DFT results

HLE17 predicts that Au₃CuS₂ (space group I4₁/amd, no. 141) has a calculated smallest direct gap of 1.457 eV.
GGA-PBEsol gives Ag₄As₂Cd (space group R-3m, no. 166) an energy of formation of 0.1 eV per atom.
MACE-MPA-0 (machine-learned potential) predicts that PbGeSi4N8 (space group Pm) (remark: without LO-TO splitting) has a top optical phonon of 911 cm⁻¹.
rVV10 gives C14H4S12 (space group P21) (-2.4% uniaxial strain along [100]) (remark: doubtful: the cell isn't fully relaxed) a volume of 16 Å³ per atom. Experiment gives unstrained C14H4S12 (P21) a volume of 16.21 Å³/atom (210 K, diffraction).
SevenNet-l3i5 (machine-learned potential) predicts that ordered FeAl₁.₅Ga₀.₅ (space group Fd-3m, no. 227) has a lowest optical phonon at the zone centre (negative if imaginary) of 96.00 cm⁻¹.
GGA-PBEsol gives ordered In₀.₅Al₀.₅P₀.₅Sb₀.₅ (space group P2₁/m, no. 11) (-1% isotropic strain within the (001) plane) a volume of 22 Å³ per atom.
LDA gives cesium hexafluoromanganate(IV) (space group P-3m1, no. 164) (-1% isotropic strain within the (0001) plane) a net moment of 0.3 μB per atom.
GGA-PBEsol gives Co₃CuRu₃ (space group R3m, no. 160) an energy of formation of 0.2 eV per atom.
rVV10 predicts that InSSc₃Te₅ (space group Cm, no. 8) (remark: without LO-TO splitting) has a top optical phonon of 303 cm⁻¹.
r²SCAN predicts that CCoEr (space group P4₂/mmc, no. 131) has a density of states within about 0.2 eV of the Fermi level of 0.543 states/eV per atom, a spin polarisation near the Fermi level of -39.61 % and a largest spin moment on one atom of 2.914 μB.
GW (G0W0 from r²SCAN) gives B-tantalum pentoxide (+2.25% [100] uniaxial strain, lateral dimensions fixed) a calculated smallest direct gap of 4.683 eV. In the lab, unstrained Ta2O5 (Amm2) shows a band gap of 4.0 eV (powder, diffuse reflectance).
rev-vdW-DF2 gives Br₆Li₂Sn (space group P-31m, no. 162) a bulk modulus of 15 GPa.
PET-OMat-S (machine-learned potential) predicts that Al₁₂Nb₂Ta (space group Cm, no. 8) has a bulk modulus of 99 GPa.
MACE-MPA-0 (machine-learned potential) gives Ti3N4 (space group Pnma) a shear modulus (Hill average) of 111.9 GPa, a Young's modulus (Hill average) of 286.5 GPa, a Poisson's ratio (Hill average) of 0.280, a longitudinal speed of sound in a polycrystal of 8.819 km/s, a transverse speed of sound in a polycrystal of 4.876 km/s and an elastic Debye temperature of 749.3 K.
SCAN gives KLaO₆Sn₂ (space group P4/mmm, no. 123) a mean electron mass of 0.23 electron masses.
BLYP predicts that LiRhSbSc (space group F-43m, no. 216) has a volume of 18 Å³ per atom.
MACE-MPA-0 (machine-learned potential) predicts that Sn3PtS7Te (space group R3m) has an elastic constant C44 of 21.24 GPa, a Poisson's ratio (Hill average) of 0.262, a longitudinal speed of sound in a polycrystal of 3.651 km/s, a transverse speed of sound in a polycrystal of 2.072 km/s and an elastic Debye temperature of 235.3 K.
AM05 gives Cu₃NiTi₁₂ (space group I4/mmm, no. 139) a density of states within about 0.4 eV of the Fermi level of 1.101 states/eV per atom.
PET-OMat-S (machine-learned potential) gives TiMo2Si3C6 (space group P3m1) an elastic constant C44 of 28.24 GPa, a Poisson's ratio (Hill average) of 0.358, a longitudinal speed of sound in a polycrystal of 7.702 km/s, a transverse speed of sound in a polycrystal of 3.624 km/s and an elastic Debye temperature of 535.4 K.
PBEsol+SOC gives Co₂FeSn (space group P4/mmm, no. 123) (+1.6% isotropic strain within the (001) plane) a density of states within about 0.2 eV of the Fermi level of 0.825 states/eV per atom, a largest spin moment on one atom of 2.832 μB and a largest orbital moment on one atom, in size of 0.078 μB.
GGA-PBEsol predicts that CoGdPb₅ (space group P4/mmm, no. 123) (+2% isotropic strain within the (001) plane) has a density of states within about 0.2 eV of the Fermi level of 0.670 states/eV per atom, a spin polarisation near the Fermi level of -28.91 %, a largest spin moment on one atom of 6.924 μB, an energy relative to the unstrained cell of 5.302 meV/atom and a mean in-plane stress, positive in tension of 1.686 GPa.
GGA-PBEsol gives HfN₆Sc₅ (space group C2/m, no. 12) (-1% [100] uniaxial strain) a volume of 11 Å³ per atom.
TASK gives C₂CrN₂Ti₃ (space group P3m1, no. 156) a density of states within about 0.2 eV of the Fermi level of 0.623 states/eV per atom.
rev-vdW-DF2 predicts that Ga2Te3 (space group Fmm2) has a volume of 28 Å³ per atom.